DFT (PBE) predicts that Cs2MnSnTe4 (space group Fddd) (+2.4% uniaxial strain along [010]) has a longest Cs bond length in the first coordination shell of 4.228 angstrom and an average strain perpendicular to the loading direction of -0.576 %.

DFT (PBE) predicts that monoclinic Ge1 Mo1 Ni1 Si1 (space group P2₁/m, monoclinic) has an average volume per atom of 14.5 Å^3/atom.

DFT (PBE) predicts that orthorhombic perovskite barium titanate (+1.5% biaxial strain in the (001) plane, other dimensions held) (remark: without LO-TO splitting) has a highest Γ-point phonon frequency of 553 cm⁻¹. In the lab, unstrained BaTiO3 (Amm2) shows a highest zone-centre phonon of 532 cm⁻¹ (Raman scattering).

DFT (PBEsol) predicts that tetragonal O6 Ru1 Sr2 Zr1 (space group I4/m, tetragonal) (-1% biaxial strain in the (001) plane) has a net spin moment of 0.20 μB/atom.

DFT (PBE) gives tetragonal yttrium tantalate (space group I4₁md, tetragonal) (on the lattice of ScTaO4) a conduction-band effective mass of 0.91 mₑ.

r2SCAN+D3(BJ) predicts that orthorhombic O6 Sn5 Zn1 (space group Pmm2, orthorhombic) (-1% uniaxial strain along [010]) has a strain energy E_s of 0.172 meV/atom and a σ_uniaxial (tensile > 0) of -0.280 GPa.

DFT (PBEsol) predicts that tetragonal Se1 Te2 Zn3 (space group I4̄m2, tetragonal) has an average volume per atom of 26.0 Å^3/atom.

DFT (PBEsol) gives tetragonal Ag2 Si2 Sr1 (space group I4/mmm, tetragonal) (+2% biaxial strain in the (001) plane) a lowest optical phonon frequency at Γ (imaginary shown as negative) of 78.29 cm⁻¹.

r2SCAN meta-GGA gives CoNiAl2 (space group Fm-3m) a Debye temperature from elastic constants of 627.1 K.

DFT (PBEsol) gives orthorhombic Hg1 Mg3 S1 Te3 (space group Pmm2, orthorhombic) (-1% uniaxial strain along [100]) a conduction-band effective mass of 0.15 mₑ.

revPBE predicts that monoclinic Hg3 S2 Se1 (space group Cc, monoclinic) has an enthalpy of formation of -0.33 eV/atom.

r2SCAN meta-GGA predicts that monoclinic ordered Ge₀.₇₅Si₁.₂₅C (space group Pm, monoclinic) (+1.6% biaxial strain in the (100) plane) has a density of states N(E) averaged over approximately E_F ± 0.4 eV of 0.152 states/eV per atom and an average in-plane stress (σ_xx + σ_yy)/2 (tensile > 0) of 3.127 GPa.

MACE-MPA-0 (machine-learned potential) predicts that cubic Ge1 Mg4 O8 Si1 (space group F4̄3m, cubic) (on the lattice of Mg4SnSiO8) has a lowest optical phonon frequency at Γ (imaginary shown as negative) of 165.7 cm⁻¹.

r2SCAN+D4 gives alpha-quartz silica (space group P3₁21, trigonal) a calculated direct gap E_g,dir of 6.931 eV. As measured, SiO2 (P42/mnm) has an optical gap of 8.75 eV (single crystal, 290 K, optical absorption threshold).

optB88-vdW predicts that tetragonal Ga1 Hg1 Re2 (space group P4/mmm, tetragonal) has a density of states N(E) averaged over approximately E_F ± 0.2 eV of 0.927 states/eV per atom and an average Fermi velocity of 4.508 10⁵ m/s.

DFT (PBEsol) gives tetragonal Ge2 Nb1 Sn1 (space group P4̄m2, tetragonal) a density of states N(E) averaged over approximately E_F ± 0.2 eV of 0.762 states/eV per atom and an average Fermi velocity of 3.527 10⁵ m/s.

PET-OMAD-S (machine-learned potential) predicts that hexagonal LiZnSb (space group P63mc) has an enthalpy of formation of -0.38 eV/atom.

PET-MAD-S 1.6 (machine-learned potential) predicts that rhombohedral La1 Sr1 (space group R3̄m, rhombohedral) has an enthalpy of formation of 0.13 eV/atom.

DFT (PBEsol) gives orthorhombic ordered W₀.₅Mo₀.₅O₃ (space group Imma, orthorhombic) (+1.5% uniaxial strain along [010]) an average volume per atom of 14.1 Å^3/atom.

DFT (PBEsol) gives monoclinic C1 O6 Si2 (space group C2, monoclinic) a Debye temperature from elastic constants of 697.7 K.

SCAN gives Pd2AuIn (space group Fm-3m) a density of states N(E) averaged over approximately E_F ± 0.2 eV of 0.373 states/eV per atom and an average Fermi velocity of 9.295 10⁵ m/s.

PBEsol+D3 gives rhombohedral Bi1 S3 Sb1 (space group R3m, rhombohedral) a lowest optical phonon frequency at Γ (imaginary shown as negative) of 56.62 cm⁻¹.

SevenNet-l3i5 (machine-learned potential) predicts that hexagonal C1 Ca3 P2 Ti1 (space group P6̄m2, hexagonal) has an enthalpy of formation of -0.48 eV/atom.

DFT-LDA predicts that tetragonal Ir1 Ni1 Ru1 Si6 (space group I4mm, tetragonal) (at 4.5 GPa) has a density of states N(E) averaged over approximately E_F ± 0.2 eV of 0.407 states/eV per atom.

WC gives monoclinic Co3 F8 Li4 O1 (space group Cm, monoclinic) (+2% biaxial strain in the (100) plane, other dimensions held) a net spin moment of 0.56 μB/atom.

PET-MAD-S 1.6 (machine-learned potential) gives tetragonal BST50 (space group P4/mmm, tetragonal) an average volume per atom of 12.3 Å^3/atom.

SevenNet-l3i5 (machine-learned potential) gives cubic Co1 Ru1 (space group Pm3̄m, cubic) (remark: doubtful: the cell is unstable against strain in DFT) a compression modulus of 262 GPa.

DFT (PBEsol) gives B2 NiAl (space group Pm-3m) (on the lattice of IrAl) an elastic stiffness coefficient c44 of 79.14 GPa, a maximum site-projected spin moment of 0.000 μB, a Poisson's ratio (Voigt–Reuss–Hill average) of 0.271, a longitudinal sound speed in the polycrystalline material of 5.484 km s⁻¹, a transverse acoustic velocity v_T in polycrystalline form of 3.073 km s⁻¹ and a Debye temperature from elastic constants of 429.1 K. As measured, unstrained NiAl (CsCl type (B2), Pm-3m) has a Poisson's ratio of 0.31. As measured, unstrained NiAl (Pm-3m) has a C44 of 116.8 GPa (single crystal).

DFT-LDA predicts that orthorhombic Al1 In1 N6 Sc3 Y1 (space group Pmm2, orthorhombic) (+1.6% uniaxial strain along [100]) has a calculated direct gap E_g,dir of 0.711 eV.

r2SCAN meta-GGA gives tetragonal C2 Ga1 Mn6 Pb1 (space group P4/mmm, tetragonal) (remark: doubtful: it includes the strain energy of another functional's geometry) an enthalpy of formation of 0.01 eV/atom.

DFT (PBE) gives monoclinic ordered Ge₀.₅Si₀.₅O₂ (space group Cc, monoclinic) (-2.4% biaxial strain in the (001) plane) (remark: doubtful) a directional harmonic mean hole mass ⟨1/m_h*⟩⁻¹ of 4.445 mₑ.

rev-vdW-DF2 gives hexagonal Mo1 S4 Sn1 (space group P6̄m2, hexagonal) (+2.4% biaxial strain in the (0001) plane) an average in-plane stress (σ_xx + σ_yy)/2 (tensile > 0) of 4.941 GPa.